We ran PET-OMAD-S (machine-learned potential) on tetragonal ZnCa2N2 (I4/mmm, No. 139) and found that its energy of formation is -0.82 eV per atom. Measurements on ZnCa2N2 (I4/mmm) find a formation enthalpy of -0.785 eV/atom (298 K, calorimetry).

When Ag4WO4 (I4/mmm) is calculated with LDA (remark: doubtful), the hole mass (harmonic mean over directions) is 0.287 m_e.

When trigonal Ge7Si (P3m1, No. 156) (+2% isotropic strain within the (0001) plane) is calculated with Tersoff (force field) (remark: without LO-TO splitting), the top optical phonon is 415 cm⁻¹.

We ran PBE on hexagonal WZrB4 (P-6m2, No. 187) (shear strain of +1.8% between the [1-100] and [0001] directions) and found that its density of states within about 0.4 eV of the Fermi level is 0.192 states/eV per atom, its energy relative to the unstrained cell is 1.988 meV/atom and its shear stress is 3.465 GPa.

We ran vdW-DF on diamond-cubic Ge (Fd-3m) and found that its theoretical band gap is 0.00 eV.

When rock-salt scandium bismuthide (Fm-3m, No. 225) (uniaxial [111] strain of +1%) is calculated with PBEsol, the density of states within about 0.2 eV of the Fermi level is 0.199 states/eV per atom, the mean Fermi velocity is 6.437 10⁵ m/s, the energy relative to the unstrained cell is 0.493 meV/atom and the uniaxial stress, positive in tension is 0.608 GPa.

We ran PBEsol on RuNiCuAl (P4mm) and found that its density of states within about 0.2 eV of the Fermi level is 1.001 states/eV per atom.

We ran PBE on tetragonal tin(IV) sulfide (P42/mnm, No. 136) and found that its volume is 25.0 Å³ per atom.

We ran PET-OMat-S (machine-learned potential) on hexagonal NbSiC2 (P63mc, No. 186) and found that its bulk modulus is 185 GPa.

When rhombohedral Ga6InSb7 (R3m, No. 160) (uniaxial [11-20] strain of +2%) is calculated with PBE, the mean transverse strain is -0.493 %.

We ran PBEsol on monoclinic HfSi2N4 (Cc, No. 9) and found that its volume is 10.6 Å³ per atom.

We ran PBEsol on an atomically thin sheet of V3SSe2Te3 (remark: doubtful) and found that its work function is 5.08 eV.

When rhombohedral Bi2CoGeO6 (R3, No. 146) (-2.25% isotropic strain within the (0001) plane) is calculated with LDA+U, the net moment is 0.30 μB per atom.

When B1 cadmium telluride is calculated with r2SCAN, the elastic constant C44 is 20.60 GPa, the Poisson's ratio (Hill average) is 0.310, the longitudinal speed of sound in a polycrystal is 3.474 km/s, the transverse speed of sound in a polycrystal is 1.823 km/s and the elastic Debye temperature is 200.0 K. When CdTe (F-43m) is measured, the longitudinal speed of sound is 3.08 km/s. When CdTe (zincblende, F-43m) is measured, the Poisson's ratio is 0.41, the transverse speed of sound is 1.7 km/s (300 K) and the Debye temperature is 160 K (calorimetric, low-temperature limit).

We ran r2SCAN on trigonal Ta5VC6 (P-3m1, No. 164) and found that its energy of formation is -0.70 eV per atom.

We ran PBE on orthorhombic TiSiTaC3 (C2221, No. 20) and found that its volume is 12.6 Å³ per atom.

When Hf4NbN5 (I4/mmm) is calculated with PET-MAD-S 1.6 (machine-learned potential) (remark: without LO-TO splitting), the top optical phonon is 572 cm⁻¹.

We ran PBE on trigonal CoPd (P-3m1, No. 164) (-3% biaxial strain parallel to (0001), zero out-of-plane strain) (remark: not the ground state; doubtful: the average over energy may be far from the value at the Fermi level itself, and can even change the other way) and found that its density of states within about 0.4 eV of the Fermi level is 0.988 states/eV per atom.

When Mg2FeGaO5 (Ima2) is calculated with PBE+U, the net moment is 0.00 μB per atom.

When trigonal Y2LuLaO6 (P3m1, No. 156) (-1.5% isotropic strain within the (0001) plane) is calculated with HSE06@PBE, the theoretical smallest direct gap is 6.209 eV.

We ran SCAN on rhombohedral Sc2BiLaO6 (R32, No. 155) (using the LaBiAl2O6 cell parameters) and found that its theoretical smallest direct gap is 2.420 eV.

We ran PBE0@PBE on elpasolite cesium silver indium chloride (P = 2 GPa) and found that its theoretical smallest direct gap is 3.057 eV.

We ran PBE on antiperovskite GaMn3C (spin-restricted) (remark: doubtful: it includes the strain energy of another functional's geometry) and found that its energy relative to the ferromagnetic start is 168.5 meV per Mn atom.

When hexagonal TaSiC2 (P63mc, No. 186) is calculated with r2SCAN, the density of states within about 0.4 eV of the Fermi level is 0.232 states/eV per atom.